Compound & Symmetry & Case & Method & Remark & Result & measured \\
\hline
SnGe4Si9 & R3m & neutral Si vacancy (site 5 of 9), 42-atom cell & OFR2 & - & density of states N(E) averaged over approximately E$_F$ ± 0.4 eV 0.144 states/eV per atom & - \\
Sr$_5$N$_2$S$_2$ & C2/m, no. 12 & (100)-oriented surface, 11.3-Å-thick slab & optB88-vdW & doubtful: it includes the strain energy of another functional's geometry & surface formation energy 0.55 J/m² & - \\
Ru$_4$Rh$_3$ & P6$_3$/m, no. 176 & $\mathrm{V_{Ru}}^{0}$ (next to 5 Rh and 7 Ru), 28-atom simulation cell & HSE06 hybrid DFT & - & density of states N(E) averaged over approximately E$_F$ ± 0.4 eV 0.781 states/eV per atom & - \\
Ba$_2$V$_2$O$_7$ (barium pyrovanadate) & C2/m, no. 12 & $\mathrm{Pb_{Ba}}$, 1 out of 6 & B3LYP & - & calculated largest eigenvalue gap in the neighborhood of the Fermi level 4.500 eV; calculated highest occupied to lowest unoccupied eigenvalue gap 4.500 eV & undoped Ba2V2O7 (P-1): band gap 3.09 eV (powder, UV-visible absorption edge) \\
Ba4P2S & I41/amd & neutral Ba vacancy, 28-atom cell & DD-r²SCANH & doubtful: the k-mesh, or the interpolation on it, may be too coarse & calculated largest eigenvalue gap in the neighborhood of the Fermi level 0.912 eV; calculated highest occupied to lowest unoccupied eigenvalue gap 0.912 eV & - \\
Ba$_2$CaCr$_2$O$_6$ & I4/mmm, no. 139 & $\mathrm{V_{Ba}}^{0}$, 44-atom simulation cell & r²SCAN+rVV10 & - & net spin magnetization integrated over the cell 22 μB; largest on-site spin moment 2.383 μB & - \\
Rh$_2$Co & P$\bar{3}$m1, no. 164 & (10$\bar{1}$0)-oriented surface, 6.8-Å-thick slab & r2SCAN meta-GGA & - & density of states N(E) averaged over approximately E$_F$ ± 0.2 eV 1.141 states/eV per atom; spin polarization around the Fermi energy -14.24 %; largest on-site spin moment 2.224 μB & - \\
Pt$_2$Cu & Cmcm, no. 63 & (100)-oriented surface, 5.6-Å-thick slab & HSE06 hybrid DFT & doubtful: it includes the strain energy of another functional's geometry & surface formation energy 1.92 J/m² & - \\
Ru$_3$PtGa$_4$ & R$\bar{3}$m, no. 166 & - & vdW-DF2 & - & density of states N(E) averaged over approximately E$_F$ ± 0.2 eV 0.310 states/eV per atom & - \\
Ruddlesden–Popper potassium tetrafluoronickelate(II) & - & (001)-oriented surface, 6.5-Å-thick slab & LDA+U+SOC & not the ground state & electron affinity (EA) 1.90 eV & - \\
RbK3In4Sb4H4 & R3m & - & GGA-PBEsol & doubtful & harmonic average of the effective mass of holes over crystal directions 0.199 m0 & - \\
Ti$_3$Nb & Amm2, no. 38 & - & MS-PBEl & - & density of states N(E) averaged over approximately E$_F$ ± 0.2 eV 1.597 states/eV per atom; Fermi-surface average of v$_F$ 2.598 10⁵ m/s & - \\
Mg$_2$La$_3$Pt$_2$AuIn & Amm2, no. 38 & (010)-oriented surface, 13.2-Å-thick slab & r2SCAN meta-GGA & - & E$_{vac}$ − E$_F$ 2.70 eV & - \\
Ni$_4$ZnO$_5$ & C2/m, no. 12 & (100)-oriented surface, 12.8-Å-thick slab & GGA-PBEsol & not the ground state; doubtful: the cells may be in different spin or electronic states, so their differences needn't come from the stated change & density of states N(E) averaged over approximately E$_F$ ± 0.2 eV 0.309 states/eV per atom & - \\
Zr$_3$Ti$_2$Ag & P4/mmm, no. 123 & - & r2SCAN meta-GGA & - & calculated bandgap energy 0.00 eV & - \\
LaIr$_2$Al$_3$ & P6/mmm, no. 191 & - & GGA-PBEsol & - & density of states N(E) averaged over approximately E$_F$ ± 0.4 eV 0.578 states/eV per atom & - \\
GeSiCSn & Cm, no. 8 & - & r2SCAN meta-GGA & - & unit cell dimension a 18.71 Å; lattice parameter b 3.758 Å; unit-cell edge length c 6.471 Å; angle β between the conventional lattice vectors a and c 107.6 degrees & - \\
TaMoIr$_2$Co$_4$ & Amm2, no. 38 & - & DFT-LDA & - & density of states N(E) averaged over approximately E$_F$ ± 0.4 eV 0.901 states/eV per atom; largest on-site spin moment 0.003 μB & - \\
rhombohedral europium oxyfluoride & - & - & BEEF-vdW & - & magnetization M 2.00 Bohr magnetons per atom & - \\
Y$_3$Co$_2$ & P$\bar{3}$m1, no. 164 & - & PET-OMat-S (machine-learned potential) & - & atomic volume 22.1 Å3/atom & Y3Co2 (Pnnm): volume 22.86 Å³/atom (diffraction) \\
Ti2Sn & P63/mmc & Lu substituting for Sn, 1 in 12 & HSE06 hybrid DFT & - & density of states N(E) averaged over approximately E$_F$ ± 0.4 eV 0.484 states/eV per atom & - \\
Ir$_3$Ge & I4/mcm, no. 140 & $\mathrm{Ru_{Ir}}$ (12-fold site), 16.7% Ru-doped & DFT-LDA & - & density of states N(E) averaged over approximately E$_F$ ± 0.4 eV 0.886 states/eV per atom & - \\
Sn$_2$BiSbTe$_5$ & Cm, no. 8 & (010)-oriented surface, 9.3-Å-thick slab & TM & - & electron affinity (EA) 4.31 eV & - \\
AlN (aluminum nitride) & - & $\mathrm{Li_{Al}}$, 1 out of 36 & HSE06 hybrid DFT & doubtful: it includes the strain energy of another functional's geometry & substitution energy E$_{sub}$ 6.75 eV & - \\